ThPb (Pm-3m) by r2SCAN+SOC -> volume 30.2 Å³ per atom [experimental value: ThPb (I41/amd): volume 29.15 Å³/atom (diffraction)]
TiFe<sub>4</sub>In (F-43m) by MS-B86bl (remark: doubtful) -> net moment 1.16 μB per atom
CsNa2BiSe4 (I-42m) by PBEsol -> elastic constant C33 18.95 GPa, elastic constant C44 5.05 GPa, Poisson's ratio (Hill average) 0.338, longitudinal speed of sound in a polycrystal 2.441 km/s, transverse speed of sound in a polycrystal 1.206 km/s, elastic Debye temperature 124.9 K
L21 TiFe<sub>2</sub>Ge by SevenNet-0 (machine-learned potential) -> bulk modulus 197 GPa
Mn3Sn2Se2 (R-3m) by SCAN (remark: doubtful: it relaxed to a cell whose proportions differ from the given one's by over 8%) -> energy of formation -0.27 eV per atom
Cd3GeO4 (P1) by PBEsol -> volume 16.3 Å³ per atom
Mn<sub>3</sub>NiAl<sub>4</sub> (Pmmm) by SCAN+rVV10 -> net moment 1.19 μB per atom
Pd<sub>6</sub>AuCu (P4/mmm), -1.2% [001] uniaxial strain by r2SCAN (remark: doubtful) -> density of states within about 0.2 eV of the Fermi level 0.969 states/eV per atom
C10H8N2Se2 (P21/c) by DD-r2SCANH -> calculated smallest direct gap 4.420 eV
TlAgCdS2 (P2/c) by OFR2 -> mean electron mass 0.42 electron masses
Y3ScS4 (Pm-3m) by r2SCAN -> density of states within about 0.4 eV of the Fermi level 0.467 states/eV per atom
Ag3NO3Se (R3c), +1% uniaxial strain along [1-100] by r2SCAN (remark: doubtful) -> hole mass (harmonic mean over directions) 1.514 m_e
Ca2AuO2Cl (R-3m), -1% biaxial strain in the (0001) plane by rSCAN (remark: doubtful) -> hole mass (harmonic mean over directions) 7.745 m_e
Zr<sub>6</sub>AgAu (Pm-3) by MS2 -> calculated band gap 0.00 eV
Ti6RuPd (Pm-3) by MS-PBEl -> energy of formation -0.33 eV per atom
W<sub>2</sub>Ru<sub>3</sub>Ni (Cm), under biaxial strain of +2.4% in the (100) plane by r2SCAN -> volume 14.3 Å³ per atom
FePdS<sub>2</sub> (P-6m2), -3% [0001] uniaxial strain, lateral dimensions fixed by LDA -> net moment 0.00 μB per atom
BaMn<sub>4</sub>O<sub>7</sub> (P6<sub>3</sub>/m) by r2SCAN (remark: not the ground state; doubtful) -> largest spin moment on one atom 3.945 μB
InAsS<sub>3</sub>Se (P1) by rSCAN -> calculated smallest direct gap 2.323 eV
CrCo7 (P-6m2) by MEAM (force field) -> elastic constant C44 66.28 GPa, Poisson's ratio (Hill average) 0.333, longitudinal speed of sound in a polycrystal 5.880 km/s, transverse speed of sound in a polycrystal 2.944 km/s, elastic Debye temperature 441.2 K
Pt<sub>7</sub>Pd (Fm-3m), ε<sub>biax</sub> = +2.25% in the (001) plane, all other strains zero by EAM (force field) -> energy relative to the unstrained cell 25.85 meV/atom, mean in-plane stress, positive in tension 11.29 GPa
TaFeNi2 (P4/mmm) by r2SCAN -> energy of formation -0.13 eV per atom
KNaTl<sub>2</sub>Cl<sub>8</sub> (I-4), -2% [100] uniaxial strain by MACE-MPA-0 (machine-learned potential) -> volume 31.2 Å³ per atom
C49 hafnium digermanide, +2% [001] uniaxial strain, lateral dimensions fixed by r2SCAN -> density of states within about 0.2 eV of the Fermi level 0.278 states/eV per atom, energy relative to the unstrained cell 5.056 meV/atom, uniaxial stress, positive in tension 4.549 GPa